Calculated properties

compound; symmetry; case; theory; E_vac − E_VBM [eV]; observed
CdS; No. 160; (112̄0)-oriented surface, film 8.2 angstroms in thickness; DFT (PBEsol); 6.08; CdS (P63mc): ionisation energy 7.26 eV (photoemission)